DFT results

Calculations on Sn2SiGeO8 (Cmmm) (at 8 GPa) with SevenNet-0 (machine-learned potential) yield a volume of 10 A^3/atom.
Calculations on CdHgSeTe (Pmm2) with PBE+D3(BJ) yield a volume of 32 A^3/atom.
Calculations on ordered CdSe0.5Te0.5 (P4/mmm) (at 1.5 GPa) with DFT-PBEsol yield a volume of 24 A^3/atom.
With DFT (LDA), we obtain for Ga2AlAs3 (P3m1) a volume of 22 A^3/atom.
With DFT-PBEsol, we obtain for rock-salt TiC (Fm-3m) a volume of 10 A^3/atom. As measured, it has a volume of 10.13 Å³/atom (diffraction).
Calculations on YNbO4 (P-4m2) with MACE-MPA-0 (machine-learned potential) yield a volume of 12 A^3/atom. In experiments on YNbO4 (C2/c), the volume is 12.22 Å³/atom (diffraction).
With PET-MAD-S 1.6 (machine-learned potential), we obtain for MoB (I41/amd) (uniaxial [100] strain of +3%) a volume of 10 A^3/atom. As measured, unstrained MoB (I41/amd) has a volume of 10.23 Å³/atom (diffraction).
With DFT-PBE, we obtain for FePtNi6 (Pmm2) (-0.5% equibiaxial strain in (001)) a volume of 12 A^3/atom.